We ran LDA on Bi2RuFeO6 (space group Pmm2) (remark: doubtful) and found that its density of states within about 0.2 eV of the Fermi level is 0.428 states/eV per atom, its spin polarisation near the Fermi level is -53.44 % and its largest spin moment on one atom is 3.509 μB.
We ran PBEsol on Cs2CdPbBr6 (space group Fm-3m) (+2% equibiaxial strain in (001)) and found that its hole mass (harmonic mean over directions) is 0.483 m_e, its energy relative to the unstrained cell is 4.538 meV/atom and its mean in-plane stress, positive in tension is 0.976 GPa.
We ran PBE on TiTaSi2 (space group Pmmm) (in the TiVSi2 lattice) (remark: without LO-TO splitting) and found that its highest zone-center phonon is 429 cm⁻¹.
We ran MACE-MPA-0 (machine-learned potential) on MnNi2P (space group Fm-3m) (remark: doubtful: the cell is unstable against strain in DFT) and found that its elastic constant C11 is 116.9 GPa, its elastic constant C12 is 159.1 GPa and its elastic constant C44 is -54.07 GPa.
When HfNbC2 (space group P4/mmm) is calculated with PBE, the lowest optical phonon at the zone centre (negative if imaginary) is 185.6 cm⁻¹.
We ran PBEsol on SnGeSi (space group P-3m1) (-2.25% uniaxial strain along [11-20], other dimensions held) and found that its density of states within about 0.2 eV of the Fermi level is 0.069 states/eV per atom.
When Ca2OF2 (space group Cmmm) is calculated with PBEsol, the computed band gap is 2.92 eV.
When In2Bi (space group P6/mmm) is calculated with RPBE+SOC, the mean Fermi velocity is 7.373 10⁵ m/s.
We ran PBE on WCu (space group Cmmm) (in the WAg lattice) and found that its mean distance to the nearest neighbour is 2.704 Å and its mean distance from the Cu site to its 14 nearest neighbours is 2.992 Å.
We ran PET-OMat-S (machine-learned potential) on MgCdTe2 (space group R3m) (+0.75% equibiaxial strain in (0001)) and found that its energy relative to the unstrained cell is 0.814 meV/atom and its mean in-plane stress, positive in tension is 0.487 GPa.
We ran r2SCAN on Al5PAs3Sb (space group R3m) and found that its lowest optical phonon at the zone centre (negative if imaginary) is 47.99 cm⁻¹.
When TaNbO5 (space group Pm) (P = 4 GPa) is calculated with HSE06@PBE, the computed band gap is 4.02 eV.
When ZrMoSi4 (space group P2) (uniaxial ε_[001] = +1.6%, ε⊥ = 0) is calculated with LDA, the density of states within about 0.4 eV of the Fermi level is 0.303 states/eV per atom, the energy relative to the unstrained cell is 3.401 meV/atom and the uniaxial stress, positive in tension is 4.696 GPa.
When CsCu2Cl3 (space group Cmcm) is calculated with PBE, the formation energy is -1.00 eV per atom.
We ran MACE-MPA-0 (machine-learned potential) on La5YO9 (space group Cm) and found that its volume is 16.1 Å³ per atom.
When HfZrO4 (space group P4/nbm) (on the lattice of HfTiO4) is calculated with HSE06, the computed band gap is 5.36 eV.
When HfSnS4 (space group Cmmm) (-1% equibiaxial strain in (001)) is calculated with PET-OMat-S (machine-learned potential), the volume is 23.1 Å³ per atom.
We ran PBE on VMo3P4 (space group Pmm2) (uniaxial [001] strain of +2%) and found that its volume is 14.4 Å³ per atom.
When FeCoNi6 (space group P4/mmm) is calculated with PBE, the density of states within about 0.2 eV of the Fermi level is 1.272 states/eV per atom, the spin polarisation near the Fermi level is -76.69 % and the largest spin moment on one atom is 2.873 μB.
When SrZrC4 (space group C2/m) is calculated with RPBE (remark: doubtful: it includes the strain energy of another functional's geometry), the formation energy is -0.04 eV per atom.
When D022 MoAl3 is calculated with EAM (force field) (remark: doubtful: it relaxed to a cell whose proportions differ from the given one's by over 8%), the elastic constant C44 is 25.68 GPa, the Poisson's ratio (Hill average) is 0.336, the longitudinal speed of sound in a polycrystal is 4.330 km/s, the transverse speed of sound in a polycrystal is 2.154 km/s and the elastic Debye temperature is 279.8 K.
We ran PBE on wurtzite AlN (space group P6_3mc) (uniaxial [0001] strain of +2%) (remark: without LO-TO splitting) and found that its highest zone-center phonon is 692 cm⁻¹. As measured, AlN (F-43m) has a highest zone-centre phonon of 646 cm⁻¹ (film, infrared spectroscopic ellipsometry).
When HfTiN2 (space group C2/m) is calculated with MACE-MPA-0 (machine-learned potential), the lowest optical phonon at the zone centre (negative if imaginary) is 111.8 cm⁻¹.
We ran PBEsol on HgGeN2 (space group P3m1) and found that its volume is 13.7 Å³ per atom.
When MgHgSe2 (space group R3m) (-1.6% equibiaxial strain in (0001)) is calculated with MACE-MPA-0 (machine-learned potential) (remark: without LO-TO splitting), the highest zone-center phonon is 267 cm⁻¹.
We ran CHGNet 0.3.0 (machine-learned potential) on YNbPtZn (space group Pm) (remark: doubtful: it relaxed to a cell whose proportions differ from the given one's by over 8%) and found that its volume is 19.7 Å³ per atom.
We ran HSE06 on LaMnO3 (space group R-3c) and found that its largest spin moment on one atom is 3.535 μB. As measured, LaMnO3 (Pnma) has an ordered moment of 3.7 μB (for Mn).
We ran MACE-MPA-0 (machine-learned potential) on PdSb (space group F-43m) and found that its volume is 27.0 Å³ per atom. Experiment gives PdSb (P63/mmc) a volume of 20.10 Å³/atom (diffraction).
When Ba10As5ClBr4 (space group R-3m) is calculated with PET-OMat-S (machine-learned potential), the formation energy is -1.68 eV per atom.
When TaCoAl4 (space group R-3m) is calculated with PBE (remark: doubtful), the lattice constant c is 26.53 Å.
We ran rVV10 on PbCdTe2 (space group P4/mmm) and found that its volume is 32.9 Å³ per atom.
When Zr2GeSiO8 (space group I-4) is calculated with PBE, the volume is 10.4 Å³ per atom.